moissanite-6H (SiC), (11-20) biaxial strain, ε = +1.6%
functional: GFN1-xTB (tight binding)
calculated Eg^dir: 2.892 eV
experiment: unstrained SiC (3C, F-43m): smallest direct gap = 6.0 eV (298 K)

AlBN2 (R3m), -3% biaxial strain in the (11-20) plane
functional: PBE0@PBE
calculated Eg^dir: 5.957 eV

beryllium carbide (Be2C) (Fm-3m), pressurized to 5 GPa
functional: HSE06
calculated Eg^dir: 5.214 eV

cubic BP
functional: HSE06
calculated Eg^dir: 4.379 eV
experiment: BP (F-43m): smallest direct gap = 4.25 eV (film, photo- and electroreflectance)

Al2PSb (P3m1), at 0.5 GPa
functional: HSE06@PBE
calculated Eg^dir: 0.908 eV

CdCl2-type CdBr2 (R-3m), -1.2% biaxial strain in the (0001) plane
functional: rev-vdW-DF2
calculated Eg^dir: 2.771 eV
experiment: unstrained CdBr2 (R-3m): band gap = 4.5 eV

scheelite-type ReNaO4
functional: WC
calculated Eg^dir: 3.528 eV

AlPS4 (I-4)
functional: PBE0
calculated Eg^dir: 4.438 eV